Simulation summary

PET-OMAD-S (machine-learned potential) run on TiS (space group P6̄m2, #187), ε_[0001] = +2%, uniaxial finished: energy relative to the unstrained cell = 5.201 meV/atom, uniaxial stress, positive in tension = 5.692 GPa
GLLB-SC run on HfZrTi₂O₈ (space group Cm, #8), applied [010]–[100] shear of +2.25% (remark: doubtful) finished: mean electron effective mass = 2.88 m_e
DFT (r2SCAN) run on MnS (space group Fm3̄m, #225) (remark: not the ground state) finished: density of states within about 0.2 eV of the Fermi level = 0.346 states/eV per atom, mean Fermi velocity = 6.070 10⁵ m/s, spin polarisation near the Fermi level = 22.20 %, largest spin moment on one atom = 4.277 μB; vs measured: ordered moment = 4.54 μB (for Mn, at 4.2 K, by neutron diffraction)
SevenNet-0 (machine-learned potential) run on Zr₃O (space group R32, #155) finished: volume = 18.3 Å³/atom; vs measured: Zr3O (R-3c): volume = 17.83 Å³/atom (diffraction)
DFT (PBEsol) run on SbFeSe₃ (space group R3, #146), ε_[112̄0] = +1.6%, uniaxial finished: largest spin moment on one atom = 2.685 μB, energy relative to the unstrained cell = 0.806 meV/atom, uniaxial stress, positive in tension = 0.768 GPa
LAK run on TaPtTe₄ (space group P2/m, #10) (remark: doubtful: it includes the strain energy of another functional's geometry) finished: formation energy = -0.17 eV/atom
WC run on Nb₃MoO₈ (space group Cmmm, #65), -3% (100) biaxial strain, out-of-plane dimension fixed finished: net magnetic moment = 0.16 μB/atom
DFT (r2SCAN) run on TiSi₂ (space group Fm3̄m, #225) (remark: doubtful) finished: net magnetic moment = 0.27 μB/atom
DFT-LDA run on Cd₂HgF₆ (space group P3̄m1, #164), +3% (0001) biaxial strain, out-of-plane dimension fixed finished: mean electron effective mass = 0.35 m_e
DFT (PBE) run on PbTi₂ZrO₆ (space group P4/mmm, #123) finished: formation energy = -2.35 eV/atom
DFT (PBE) run on high-temperature LaBO₃ finished: volume = 13.1 Å³/atom; vs measured: volume = 12.86 Å³/atom (diffraction)
PET-OMAD-S (machine-learned potential) run on Ti₃SiS₈ (space group R3̄m, #166) (remark: without LO-TO splitting) finished: highest zone-center phonon frequency = 400 cm-1